Simulation summary

1. In5AlAs6 (space group P3m1), on the lattice of In5AlP6: PBE mean distance to the nearest neighbour 2.528 Å, mean distance from the As site to its 4 nearest neighbours 2.548 Å
2. Y3AlO6 (space group Cm), -2.4% (001) biaxial strain: PBEsol energy relative to the unstrained cell 10.72 meV/atom, mean in-plane stress, positive in tension -5.106 GPa
3. γ-CuI (space group F-43m): GFN1-xTB (tight binding) energy relative to the wurtzite structure -5.92 meV/atom
4. chalcopyrite CuGaSe2 (space group I-42d), -1% uniaxial strain along [110]: PBEsol (remark: without LO-TO splitting) highest zone-center phonon 246 cm⁻¹; vs observed: unstrained CuGaSe2 (chalcopyrite, I-42d): highest zone-centre phonon 273 cm⁻¹ (single crystal, E mode, Raman)
5. PTeSbSe2, sheet: r²SCAN calculated smallest direct gap 0.384 eV
6. Pb3Zr2TiO9 (space group Pm), +1% (001) biaxial strain: HSEsol calculated band gap 3.74 eV
7. Mg2GeSiO6 (space group R3), [11-20]–[0001] shear strain: +3%: PBE mean distance to the nearest neighbour 1.862 Å, shortest distance from O to its first shell of neighbours 1.784 Å, longest distance from O to its first shell of neighbours 2.258 Å
8. Na2TaNbO6 (space group Pm): PBE0@PBE calculated band gap 4.68 eV
9. KIr4O8 (space group I4/m), +2% strain along the [001] axis, no transverse cell relaxation: MACE-MPA-0 (machine-learned potential) energy relative to the unstrained cell 4.647 meV/atom, uniaxial stress, positive in tension 5.835 GPa
10. ordered Ge0.75Si0.25 (space group P-4m2), uniaxially strained by +2% along [001]: PBE lowest optical phonon at the zone centre (negative if imaginary) 83.65 cm⁻¹
11. Cu6Zn (space group R-3m), +1.5% biaxial strain in the (0001) plane: PBEsol density of states within about 0.2 eV of the Fermi level 0.285 states/eV per atom, energy relative to the unstrained cell 4.101 meV/atom, mean in-plane stress, positive in tension 4.015 GPa
12. ScGaO3 (space group Pm-3m): MACE-MPA-0+D3(BJ) (machine-learned potential) shear modulus (Hill average) 72.04 GPa, Young's modulus (Hill average) 192.9 GPa, elastic constant C11 334.4 GPa, elastic constant C12 132.4 GPa, elastic constant C44 57.30 GPa, Poisson's ratio (Hill average) 0.339
13. Ga3AlPAs3 (space group R3m), +2% biaxial strain in the (0001) plane, other dimensions held: PBEsol electron effective mass 0.05 electron masses
14. B1 YN: optB88-vdW volume 14.7 Å³ per atom; vs observed: volume 14.50 Å³/atom (diffraction)
15. TiMoAlC (space group P-3m1), +1% (0001) biaxial strain: PET-OMat-S (machine-learned potential) (remark: without LO-TO splitting) highest zone-center phonon 642 cm⁻¹
16. Sc4AlInN6 (space group Pm): PBEsol mean distance from the Al site to its 6 nearest neighbours 2.159 Å
17. La2BiTiO6 (space group P4/mmm), pressure: 8 GPa: CHGNet 0.3.0 (machine-learned potential) volume 14.4 Å³ per atom
18. ZrTiSiGe (space group Pm), +1.5% biaxial strain in the (001) plane, other dimensions held: PET-OMAD-S (machine-learned potential) energy relative to the unstrained cell 7.004 meV/atom, mean in-plane stress, positive in tension 4.359 GPa
19. Al6PAs3Sb2 (space group Pmm2): r²SCAN electron effective mass 0.38 electron masses
20. K3LiGe4 (space group Pnma): PBEsol (remark: doubtful) hole mass (harmonic mean over directions) 0.749 m_e
21. KLiBi2O6 (space group R3): LAK (remark: doubtful: it includes the strain energy of another functional's geometry) formation energy -1.26 eV per atom
22. PbSb2S2Te2 (space group R3m): LDA volume 26.8 Å³ per atom
23. ZrSiTe (space group P4/nmm): PBE (remark: doubtful) lattice constant c 10.07 Å; vs observed: a = 3.7, c = 9.51 Å
24. Sc3AlO6 (space group R3): LDA (remark: doubtful: it includes the strain energy of another functional's geometry) formation energy -3.73 eV per atom